NpSi₂ (C2/c, #15), +1% biaxial strain parallel to (010) by PET-OMat-S (machine-learned potential) -> volume 18.4 Å³ per atom
MgLa2CoAu (P4/mmm) by mBEEF -> volume 25.4 Å³ per atom
β-MoSi₂ (P6₂22, #180) by HSE06 -> volume 13.2 Å³ per atom; vs expt.: MoSi2 (I4/mmm): volume = 13.42 Å³/atom (diffraction)
V₄ZrS₁₀ (P3̄m1, #164) by rev-vdW-DF2 -> volume 17.8 Å³ per atom
Cd₂Hg₃S₂Te₃ (Cm, #8) by Stillinger-Weber (force field) -> volume 29.9 Å³ per atom
VCr₇ (I4/mmm, #139), under 6 GPa pressure by r²SCAN -> volume 11.3 Å³ per atom
SrCaIrRh₃ (R3m, #160), +2% biaxial strain parallel to (112̄0) by GGA-PBEsol -> volume 18.4 Å³ per atom
Li₈Ga (I4/mmm, #139) by PET-OMat-S (machine-learned potential) (remark: doubtful: it relaxed to a cell whose proportions differ from the given one's by over 8%) -> volume 18.0 Å³ per atom